DFT results

Ba3Sr3Pb2SbGe3 [C2], +2% isotropic strain within the (010) plane; r2SCAN; density of states within about 0.4 eV of the Fermi level: 0.509 states/eV per atom; energy relative to the unstrained cell: 6.024 meV/atom; mean in-plane stress, positive in tension: 1.300 GPa
Ba2SrAlO [P4/mmm]; MS-PBEl; density of states within about 0.2 eV of the Fermi level: 0.645 states/eV per atom
FeB2 [P6/mmm]; PBEsol; density: 6.080 g/cm³; mean distance to the nearest neighbour: 1.900 Å; lattice constant a: 3.034 Å; lattice constant c: 2.655 Å; mean distance from the Fe site to its 12 nearest neighbours: 2.198 Å [experiment: a = 3.045, c = 3.035 Å (diffraction)]
CoAg8 [I4/mmm]; PET-OMat-S (machine-learned potential); elastic constant C44: 35.68 GPa; Poisson's ratio (Hill average): 0.385; longitudinal speed of sound in a polycrystal: 3.487 km/s; transverse speed of sound in a polycrystal: 1.507 km/s; elastic Debye temperature: 196.6 K
K2Li4Ac2BiSb3 [Cm]; PET-MAD-S 1.6 (machine-learned potential) (remark: without LO-TO splitting); highest zone-center phonon: 342 cm-1
RuPtRhAl [F-43m]; rVV10; lowest optical phonon at the zone centre (negative if imaginary): 84.38 cm⁻¹
FeAu9Cu2 [P4/mmm]; PBEsol; volume: 15.8 Å³/atom
Pb4GeS2Se3 [R3m]; PET-OMat-S (machine-learned potential); volume: 27.5 Å³/atom
MgHgPb2As4 [I-4], +1% biaxial strain in the (001) plane; MACE-MPA-0+D3(BJ) (machine-learned potential); energy relative to the unstrained cell: 0.489 meV/atom; mean in-plane stress, positive in tension: 0.268 GPa
Sc4BP2 [I4/mmm]; SCAN+rVV10; formation energy: -0.92 eV/atom
CrPt2In [P4/mmm], -2.4% isotropic strain within the (001) plane; MN15-L; largest spin moment on one atom: 3.986 μB
NbW3S4Se4 [Imm2], uniaxial strain ∥ [001]: +3%, transverse dimensions constant; rVV10; density of states within about 0.4 eV of the Fermi level: 0.333 states/eV per atom; energy relative to the unstrained cell: 10.01 meV/atom; uniaxial stress, positive in tension: 5.000 GPa